With LDA, we obtain for orthorhombic CoNiGeSi (Pmn21) ((001) plane strained biaxially by -2.4%) a mean atomic volume of 11.6 Å3/atom.
Experiment gives GdAlO3 (Pnma) a volume of 10.38 Å³/atom (295 K, diffraction). Calculations on rhombohedral GdAlO3 (R-3c) with GGA-PBE yield a mean atomic volume of 10.6 Å3/atom.
Calculations on monoclinic YInSc5N7 (Cm) ((001) plane strained biaxially by -1%) with GGA-PBEsol yield a d_max from Y to its first coordination shell of 2.365 angstrom and a lattice strain Δd/d0 of the (001) planes of 0.616 %.
Calculations on PtPbSTe (R3m) with r²SCAN yield a mean atomic volume of 24.5 Å3/atom.
Calculations on MgCdZn2O4 (Amm2) (+2% uniaxial strain along [100]) with GGA-PBE yield a strain-induced change in total energy of 1.741 meV atom⁻¹ and a uniaxial stress (tension positive) of 2.018 GPa.
With GGA-PBE, we obtain for orthorhombic ZrVW (Imma) ((001) plane strained biaxially by -1.5%) a unit-cell parameter a of 5.223 angstrom, a b lattice parameter of 5.245 angstrom, a unit-cell parameter c of 7.625 angstrom, a mass per unit volume of 10.37 g cm⁻³, a ⟨dNN⟩ of 2.769 angstrom and a shortest V–neighbor distance in the first coordination shell of 2.622 angstrom.
Calculations on orthorhombic Fe4Co2PtNi (Amm2) (-3.6% uniaxial deformation along [100]) with GGA-PBEsol yield a magnetic moment of 1.84 μB/atom.
With PET-OMat-S (machine-learned potential), we obtain for cubic PbP (Fm-3m) (under 4 GPa pressure) a mean atomic volume of 23.0 Å3/atom.
Calculations on monoclinic NaYC2O6 (C2) (-1.6% uniaxial deformation along [100]) with GGA-PBEsol yield a calculated band gap of 4.66 eV.
With PBEsol+D3(BJ), we obtain for trigonal BiSbSe2 (P3m1) a mean atomic volume of 27.0 Å3/atom.
Calculations on tetragonal MgSnO2 (P4/nmm) with r²SCAN (remark: doubtful: it includes the strain energy of another functional's geometry) yield a heat of formation of -1.95 eV/atom.
Calculations on zinc-blende ZnS (F-43m) (+2% uniaxial strain along [111], other dimensions held) with PW91 yield a strain-induced change in total energy of 3.131 meV atom⁻¹ and a uniaxial stress (tension positive) of 2.657 GPa.
Calculations on rhombohedral AgCrTe2 (R3m) ((0001) plane strained biaxially by +1%) with r²SCAN+rVV10 yield a mean atomic volume of 26.1 Å3/atom.
Calculations on monoclinic InGa3Al2Sb6 (Cm) with GGA-PBEsol yield a shortest Sb–neighbor distance in the first coordination shell of 2.623 angstrom and a d_max from Sb to its first coordination shell of 2.790 angstrom.
With GGA-PBE, we obtain for rhombohedral HgZnSe2 (R-3m) (remark: doubtful: it includes the strain energy of another functional's geometry) a heat of formation of -0.21 eV/atom.
Measurements on Al (Fm-3m) find a band gap of 0 eV (a metal, no gap). With PBEsol+SOC, we obtain for rhombohedral Al (R-3m) a calculated band gap of 0.00 eV.
Calculations on monoclinic TaNb3As2P2 (Cm) with r²SCAN yield a shortest Ta–neighbor distance in the first coordination shell of 2.527 angstrom and a d_max from Ta to its first coordination shell of 2.605 angstrom.
Calculations on orthorhombic MoCoB (Pnma) (+1% biaxial strain in (010), no Poisson relaxation) with LAK yield a DOS within ~0.4 eV of EF of 0.480 states/eV per atom.
With PET-OMAD-S (machine-learned potential), we obtain for Ge3Si (C2/m) (+0.8% biaxial strain in the (100) plane) a mean atomic volume of 22.2 Å3/atom.
With r²SCAN, we obtain for cubic TiO2 (Fm-3m) a total energy with respect to the anatase phase of 276.4 meV atom⁻¹.
With r²SCAN, we obtain for cubic perovskite KMgH3 ((001) plane strained biaxially by -0.75%) (remark: without LO-TO splitting) a top zone-centre optical mode of 1251 1/cm.
With r²SCAN, we obtain for TaNbN2 (P-6m2) (remark: doubtful: it includes the strain energy of another functional's geometry) a heat of formation of -1.22 eV/atom.
With GFN1-xTB (tight binding), we obtain for monoclinic InAl3P2As2 (Pm) ((001) plane strained biaxially by +1.6%) a strain-induced change in total energy of 4.069 meV atom⁻¹ and a mean in-plane stress σ∥ (positive = tensile) of 1.768 GPa.
Calculations on MnFe2 (Cmmm) (+1.5% biaxial strain in the (001) plane) with GGA-PBE yield a magnetic moment of 1.78 μB/atom.